Simulation summary

BaMgIn$_{3}$ (space group I$\bar{4}$m2) (+1.5% uniaxial strain along [100]) was studied in AM05, where its V/N equals 29.0 Å³/atom.

Within DFT-PBEsol, Sc$_{2}$GaAlN$_{4}$ (space group I$\bar{4}$) is found to have a V/N of 12.5 Å³/atom.

Hg$_{2}$Cd$_{3}$Se$_{3}$Te$_{2}$ (space group R3m) was studied in Stillinger-Weber (force field), where its V/N equals 30.2 Å³/atom.

Li$_{6}$Si (space group R$\bar{3}$m) was studied in DFT (LDA), where its V/N equals 15.3 Å³/atom.

Within MACE-MPA-0 (machine-learned potential), MnRuSi$_{4}$ (space group P4/mmm) is found to have a V/N of 13.7 Å³/atom.

In$_{4}$Bi (space group P$\bar{3}$m1) was studied in DFT-r2SCAN, where its V/N equals 27.9 Å³/atom.

face-centered cubic Ta was studied in EAM (force field), where its V/N equals 17.7 Å³/atom. Measurements on Ta (P-421m) find a volume of 18.44 Å³/atom (295 K, diffraction).

Within DFT-HSE06, BeFe$_{2}$Si (space group P4/mmm) (remark: doubtful: it relaxed to a cell whose proportions differ from the given one's by over 8%) is found to have a V/N of 11.2 Å³/atom.